## TaGeSi(010) slab (Fdd2, No. 43), film thickness 10.9 Å
LDA results
surface energy σ: 2.14 J/m2

## B₂CSe (R3m, No. 160), sheet, 1-layer
LDA results
remark: doubtful
IP: 4.57 eV

## ordered AlAs₀.₂₅P₀.₇₅ (P-43m, No. 215)
LDA results
bulk modulus B: 87 GPa

## ordered Sc₀.₅Ga₀.₂₅Al₀.₂₅N (P4/mmm, No. 123)
PBEsol results
V/N: 10.2 Å3/atom

## ordered In₀.₅Al₀.₅N(11-20) slab (R3m, No. 160), film thickness 6.6 Å
r²SCAN results
avg. NN distance rNN: 1.897 angstrom
distance between the top and bottom atomic planes of the slab: 5.339 angstrom
shortest interatomic distance d_min: 1.802 angstrom

## SiO2 (I-4), (110) surface, 12.5 Å film
PBE results
IP: 8.11 eV
lab value: SiO2 (amorphous): ionisation energy 9.4 eV

## ordered ZnS₀.₆Se₀.₄(100) slab (C2, No. 5), film thickness 17.3 Å
LDA results
remark: doubtful: it includes the strain energy of another functional's geometry
surface energy σ: 1.05 J/m2

## CaNiZnP2 (I-4m2), Pt substituting for Ni, 1 in 5
PBEsol results
a-axis lattice constant: 3.884 angstrom
c-axis length: 10.43 angstrom
mean dopant–neighbour distance over the 4 closest atoms: 2.511 angstrom
relative variation of the volume per atom: 1.561 %

## PbSn3O8 (Cmmm), (010) surface, 6.9 Å film
PBE+D3(BJ) results
remark: doubtful: it includes the strain energy of another functional's geometry
surface energy σ: 1.02 J/m2

## NbNi3 (Pmmn)
r²SCAN results
V/N: 12.0 Å3/atom
lab value: volume 12.32 Å³/atom (diffraction)

## ordered Ba₀.₅Sr₀.₅Zr₀.₅Ti₀.₅O₃ (Pmmm, No. 47)
PBE+U results
remark: doubtful: it includes the strain energy of another functional's geometry
enthalpy of mixing ΔH_mix from the P4/mmm end members Ba₂ZrTiO₆ and Sr₂ZrTiO₆: 2.469 meV per atom

## L10 PdPt(101) slab, film thickness 9.0 Å
PBEsol results
remark: doubtful
DOS near EF (about ±0.2 eV): 1.934 states/eV per atom

## ordered GeS₀.₅Se₀.₅ (P2₁/m, No. 11), sheet, 2-layer-thick film
HSE06@PBE results
EA: 3.35 eV

## cubic RbBH₄(001) slab (F-43m, No. 216), film thickness 17.4 Å
PBEsol results
IP: 6.41 eV

## MnIn2O4 (Fd-3m), neutral Mn vacancy, 28-atom cell, from the pure elements
PBEsol results
remark: doubtful
defect formation energy: 3.56 eV

## IrPtSi₂ (P2₁/m, No. 11), neutral Pt-on-Ir antisite, 32-atom supercell
PBEsol results
DOS near EF (about ±0.4 eV): 0.169 states/eV per atom